{"formula": "BaSrSi4", "sg": "P-3m1, no. 164", "xc": "PBE", "lowest optical phonon at the zone centre (negative if imaginary) [cm⁻¹]": 81.37}
{"formula": "WMoSe2Te2", "sg": "P-6m2, no. 187", "case": "uniaxial [1-100] strain of +2.25%", "xc": "revPBE", "mean electron mass [m_e]": 0.49}
{"formula": "Sn2SbAuTe5", "sg": "P3m1", "xc": "SevenNet-l3i5 (machine-learned potential)", "volume [Å³/atom]": 31.0}
{"formula": "ZnSiSb2", "sg": "P4/mmm", "xc": "r2SCAN", "remark": "doubtful", "mean Fermi velocity [10⁵ m/s]": 11.08}
{"formula": "HfTa", "sg": "Cmmm, no. 65", "case": "strained +4.5% in shear between [001] and [010]", "xc": "PBE", "mean distance to the nearest neighbour [Å]": 2.953, "shortest distance from Ta to its first shell of neighbours [Å]": 2.953, "longest distance from Ta to its first shell of neighbours [Å]": 2.969}
{"formula": "InSc5N6", "sg": "R32, no. 155", "xc": "PBEsol", "mean electron mass [m_e]": 0.52}
{"formula": "mu-Nb7Co6", "case": "uniaxial [0001] strain of +1%", "xc": "PBEsol", "lattice constant a [Å]": 4.898, "lattice constant c [Å]": 26.00, "density [g/cm³]": 9.258, "mean distance to the nearest neighbour [Å]": 2.523, "shortest distance from Nb to its first shell of neighbours [Å]": 2.501, "longest distance from Nb to its first shell of neighbours [Å]": 3.119}
{"formula": "TaNbS5", "sg": "I4mm", "xc": "r2SCAN", "density of states within about 0.2 eV of the Fermi level [states/eV per atom]": 0.423}
{"formula": "Sc2GeSb2Te7", "sg": "P-3m1, no. 164", "xc": "HSEsol", "theoretical band gap [eV]": 0.54}
{"formula": "2H-WS2", "sg": "P63/mmc", "case": "-1.5% biaxial strain in the (0001) plane", "experiment": "WS2 (P63/mmc): highest zone-centre phonon = 438 cm⁻¹ (at 300 K, by infrared reflectance, on a pressed pellet)", "xc": "r²SCAN+rVV10", "remark": "without LO-TO splitting", "top optical phonon [cm-1]": 450}
{"formula": "La3In4Ge", "sg": "I4/mcm", "case": "+0.75% biaxial strain in the (110) plane", "xc": "PBE+D3(BJ)", "density of states within about 0.4 eV of the Fermi level [states/eV per atom]": 0.575}
{"formula": "Al4AsP3", "sg": "P-43m, no. 215", "case": "+0.75% (111) biaxial strain", "xc": "PBE", "energy relative to the unstrained cell [meV/atom]": 1.268, "mean in-plane stress, positive in tension [GPa]": 1.289}
{"formula": "TiO2(B)", "sg": "C2/m", "case": "+1.6% biaxial strain in the (001) plane", "xc": "PET-OMat-S (machine-learned potential)", "energy relative to the unstrained cell [meV/atom]": 6.284, "mean in-plane stress, positive in tension [GPa]": 5.024}
{"formula": "LaScO3", "sg": "P-3m1, no. 164", "xc": "WC", "mean electron mass [m_e]": 1.71}
{"formula": "rhombohedral perovskite CsGeBr3", "case": "strained +0.75% in shear between [0001] and [11-20]", "xc": "PBEsol", "remark": "doubtful: the result may have an error that comes from the set-up or the analysis", "mean electron mass [m_e]": 0.11}
{"formula": "WMoS4", "sg": "P-6m2, no. 187", "case": "strained +1.8% in shear between [1-100] and [0001]", "xc": "GFN1-xTB (tight binding)", "remark": "doubtful: it relaxed to a cell whose proportions differ from the given one's by over 8%", "mean electron mass [m_e]": 0.85}
{"formula": "WMoO6", "sg": "Pmm2, no. 25", "xc": "PBE", "lattice constant a [Å]": 3.791, "lattice constant b [Å]": 7.534, "lattice constant c [Å]": 4.041, "density [g/cm³]": 5.407, "mean distance to the nearest neighbour [Å]": 1.824, "shortest distance from W to its first shell of neighbours [Å]": 1.764}
{"formula": "In2AlAs3", "sg": "P3m1, no. 156", "xc": "PBE", "theoretical band gap [eV]": 0.20}
{"formula": "In2Ga2AlN5", "sg": "C2221", "case": "+0.5% uniaxial strain along [010]", "xc": "AM05", "mean electron mass [m_e]": 0.11}
{"formula": "cubic perovskite CaMoO3", "case": "external pressure of 12 GPa", "xc": "PW91", "density of states within about 0.2 eV of the Fermi level [states/eV per atom]": 0.339}
{"formula": "ScAlO3", "sg": "R32", "xc": "AM05", "remark": "doubtful: it includes the strain energy of another functional's geometry", "energy of formation [eV/atom]": -3.36}
{"formula": "Hf5NbCN5", "sg": "P3m1, no. 156", "case": "external pressure of 16 GPa", "xc": "LDA", "density of states within about 0.4 eV of the Fermi level [states/eV per atom]": 0.283}
{"formula": "GaAlN2", "sg": "P3m1, no. 156", "xc": "LDA", "lattice constant a [Å]": 3.125, "lattice constant c [Å]": 10.11, "density [g/cm³]": 4.844, "mean distance to the nearest neighbour [Å]": 1.899}
{"formula": "GdYPt2Pb2", "sg": "R3m", "xc": "WC", "net moment [μB/atom]": 1.23}